{"compound": "AlN", "space_group": "P-6m2", "method": "PET-OMat-S (machine-learned potential)", "ΔE relative to the WZ phase [meV atom⁻¹]": 781.4}
{"compound": "rock-salt gallium nitride", "method": "PBEsol", "ΔE relative to the WZ phase [meV atom⁻¹]": 340.2, "G_H [GPa]": 151.8, "polycrystalline Young's modulus (Hill) [GPa]": 371.8, "Voigt-Reuss-Hill Poisson ratio ν_VRH": 0.225, "v_L (polycrystal) [km s⁻¹]": 7.671, "speed of sound (shear waves, polycrystal) [km s⁻¹]": 4.568, "expt.": "GaN (P63mc): Poisson's ratio = 0.18 (single crystal, 298 K), transverse speed of sound = 4.44 km/s (from the single-crystal elastic constants); GaN (wurtzite, P63mc): shear modulus = 121 GPa (single crystal, indentation), Young's modulus = 287 GPa, longitudinal speed of sound = 8 km/s"}
{"compound": "InN", "space_group": "F-43m", "method": "r2SCAN+rVV10", "ΔE relative to the WZ phase [meV atom⁻¹]": 13.04}
{"compound": "zinc-blende cadmium sulfide", "method": "LDA", "ΔE relative to the WZ phase [meV atom⁻¹]": 1.02}
{"compound": "zinc-blende magnesium oxide", "method": "PBEsol", "remark": "doubtful: it includes the strain energy of another functional's geometry", "ΔE relative to the WZ phase [meV atom⁻¹]": 34.78}
{"compound": "AlSb", "space_group": "P63/mmc", "method": "rSCAN", "remark": "doubtful: it includes the strain energy of another functional's geometry", "ΔE relative to the WZ phase [meV atom⁻¹]": 277.0}
{"compound": "NaCl-type copper(I) chloride", "method": "PBE+D3(BJ)+U", "ΔE relative to the WZ phase [meV atom⁻¹]": 76.23}
{"compound": "hexagonal BP (boron phosphide)", "space_group": "#194", "method": "rSCAN", "remark": "doubtful: it includes the strain energy of another functional's geometry", "ΔE relative to the WZ phase [meV atom⁻¹]": 1330}
{"compound": "WN", "space_group": "Fm-3m", "method": "PBE", "remark": "doubtful: it includes the strain energy of another functional's geometry", "ΔE relative to the WZ phase [meV atom⁻¹]": 403.3}